Formula & Space group & Case & experiment & Functional & Ionization energy [eV] \\
\hline
α-GeSe & Pnma & sheet, 3 layers & GeSe (orthorhombic (GeS-type, Pnma)): ionisation energy 5.47 eV (photoemission) & HSE06@PBE & 4.80 \\